Computed values

r²SCAN+rVV10 gives tetragonal AlCuGe2P4 in No. 82 an E_f of -0.3 eV atom⁻¹.
r²SCAN gives orthorhombic TlAu2K in No. 51 a calculated density of 9.95 g cm⁻³, a decomposition energy ΔE_d (compound minus competing phases) of 35 meV atom⁻¹, a crystal binding energy relative to isolated atoms of 2.68 eV atom⁻¹ and a DOS(E_F) of 0.43 per eV per atom.
r²SCAN gives orthorhombic Sc2LaBaTlSe2S4 in No. 65 a magnetic moment per atom of 0.0 μB per atom.
r²SCAN predicts that orthorhombic InAuNb8 in No. 65 has a calculated electronic band gap of 0.0 eV.
r²SCAN predicts that cubic YPr3N4 in No. 217 has a calculated density of 6.94 g cm⁻³ and a decomposition energy ΔE_d (compound minus competing phases) of 27 meV atom⁻¹.
GGA-PBEsol predicts that cubic Ti3Sb in No. 223 has a cell volume per atom of 17 Å³/atom. Experiment gives it a volume of 17.76 Å³/atom (diffraction).
r²SCAN, of the electrons alone, at long wavelengths predicts that orthorhombic InLiTe2 in No. 26 has a double refraction of 0.122 and a RI of 2.528.
r²SCAN predicts that tetragonal Hf5CN4 in No. 87 has a calculated density of 13.55 g cm⁻³, a decomposition energy ΔE_d (compound minus competing phases) of 11 meV atom⁻¹, a crystal binding energy relative to isolated atoms of 7.62 eV atom⁻¹ and a DOS(E_F) of 0.28 per eV per atom.
derived from first-order quasi-harmonic phonons in HSE06 (with r²SCAN's k-mesh correction) predicts that cubic Mg4B6O12Te in No. 217 has a thermoelastic relaxation strength at room temperature (HSE06) of 1.37 parts per thousand.
r²SCAN gives monoclinic Zn3Hg3Cs4Ge2Se12 in No. 5 a r2SCAN Boltzmann-transport lattice thermal conductivity κ_l along the best-conducting direction at room temperature of 0.31 W/m-K.
r²SCAN+rVV10 gives orthorhombic PdSe2 a calculated density of 6.67 g cm⁻³, a decomposition energy ΔE_d (compound minus competing phases) of 8 meV atom⁻¹, a crystal binding energy relative to isolated atoms of 3.58 eV atom⁻¹ and a DOS(E_F) of 0.04 per eV per atom. Experiment gives PdSe2 (Pbca) a density of 6.77 g/cm³ (distorted pyrite-type orthorhombic).
r²SCAN predicts that orthorhombic Al3Si2 in No. 51 (spin-orbit: if heavy) has a r2SCAN resistivity of a square wire of width 8 nm at room temperature, including any spin-orbit correction of 13.2 uOhm cm.
r²SCAN+U predicts that Cd3MnO4 in I4/mmm has a magnetic energy difference ΔE = E_other − E_FM (lowest-energy other order) of -19 meV per magnetic atom.
r²SCAN+D4 predicts that GaGeSe in R-3m has a magnetic moment per atom of 0.0 μB per atom.
r²SCAN predicts that Pt4InBiTe2 in P-6m2 has a calculated density of 13.01 g cm⁻³, a decomposition energy ΔE_d (compound minus competing phases) of 92 meV atom⁻¹, a crystal binding energy relative to isolated atoms of 4.33 eV atom⁻¹ and a DOS(E_F) of 0.48 per eV per atom.
r²SCAN+rVV10, without spin-orbit coupling, over all directions gives orthorhombic InZnCdOF5 in No. 35 an average electron effective mass of 0.39 m_0.
r²SCAN gives a (10-10) slab of trigonal Ga6ON5 in No. 156 a surface energy γ of 1.7 J/m2.
r²SCAN predicts that trigonal SiSe2O6 in No. 147 has a calculated density of 3.91 g cm⁻³, a decomposition energy ΔE_d (compound minus competing phases) of 125 meV atom⁻¹ and a crystal binding energy relative to isolated atoms of 4.33 eV atom⁻¹.
a learned potential, quasi-harmonic to first order, on a structure that the potential relaxed and DFT didn't predicts that hexagonal HfSi2 in No. 180 has an orientationally averaged coefficient of linear thermal expansion α at room temperature from a machine-learned interatomic potential of 9.3 ppm/°C, a mean linear thermal expansion coefficient from 300 to 1000 K predicted by a machine-learning potential of 10.0 ppm/°C, an average Grüneisen parameter at room temperature from a machine-learning potential of 1.73, a (∂P/∂T)_V at room temperature from a machine-learned interatomic potential of 4.03 MPa/K, a linear thermal expansion coefficient along the a axis at room temperature from a machine-learning potential of 9.2 ppm/°C and a MLIP-predicted axial thermal expansion coefficient α_b at room temperature of 9.2 ppm/°C. Experimentally, HfSi2 (Cmcm) has a linear thermal expansion coefficient of 8.6 10⁻⁶/K (298 K).
HSE06 predicts that 2H-VS2 has an E_f of -1.0 eV atom⁻¹.
r²SCAN predicts that tetragonal Mn2B in No. 140 has a calculated electronic band gap of 0.0 eV. Experiment gives Mn2B (phase not stated) a band gap of 0 eV (a metal, no gap).
Boltzmann equation in PET-MAD, on a structure that the potential relaxed and DFT didn't predicts that Cu2MgO4 in P2/m (temperature: 300) has a relative coherence contribution to the lattice thermal conductivity at room temperature (BTE, machine-learned potential) of 1.24 %, a fractional four-phonon scattering rate Γ_4/Γ_tot of heat-carrying phonons at room temperature from the Boltzmann transport equation (BTE) using an ML interatomic potential of 8.3 %, a phonon mean free path at 50% cumulative lattice thermal conductivity at room temperature (BTE, machine-learning potential) of 34.7 nm, a lattice contribution to the a-axis thermal conductivity at room temperature (MLFF + BTE) of 6.01 W/m-K, a lattice thermal conductivity along the b axis at room temperature from the Boltzmann transport equation with a machine-learning potential of 45.55 W/m-K and a lattice thermal conductivity κ_L in the c direction at room temperature from the phonon BTE with a machine learning interatomic potential of 6.70 W/m-K.
r²SCAN predicts that a (0001) slab of hexagonal Tc2CrC2 in No. 194 (no spin) has a surface energy γ of 3.2 J/m2.
r²SCANh, of the electrons alone, at long wavelengths predicts that thoreaulite (Ta2SnO6) has a double refraction of 0.171 and a RI of 2.300. When it is measured, the refractive index is 2.499 (at 589 nm, greatest principal value).
r²SCAN gives cubic Sc8O7 in No. 212 a shear modulus of 82 GPa and a Young's modulus E of 213 GPa.
r²SCAN+U gives rhombohedral IrCrF6 in No. 148 a shear modulus of 36 GPa and a Young's modulus E of 89 GPa.
Slack's formula on r²SCAN's elastic constants predicts that rutile GeO2 in P42/mnm has a κ_lat at room temperature from Slack's equation of 44.2 W/m-K. In the lab, GeO2 (P42/mnm) shows a thermal conductivity of 52.9 W/(m K) (film, 1100 nm, along c, 300 K, time-domain thermoreflectance).
r²SCAN gives rhombohedral Ag9Ti4C3 in No. 166 a shear modulus of 53 GPa and a Young's modulus E of 140 GPa.
HSE06 with spin-orbit coupling where it matters, at 300 K predicts that 2H-WSe2 in No. 194 has a conduction-band DOS effective mass from HSE06 of 1.55 m_0.
isotropic Eliashberg theory in r²SCAN predicts that tetragonal CuMoTi2 in No. 123 (spin-orbit: if heavy) has an isotropic Migdal–Eliashberg critical temperature of 3.6 K.
r²SCAN predicts that monoclinic CrAlP2O2N4 in No. 8 has a maximum atomic magnetic moment μ_max of 2.37 μB, a μ_0M_s of 0.00 T and a magnetic energy difference ΔE = E_other − E_FM (lowest-energy other order) of -116 meV per magnetic atom.
r²SCAN+rVV10 predicts that triclinic CuAg2PO4 in No. 1 has a shear modulus of 23 GPa and a Young's modulus E of 64 GPa.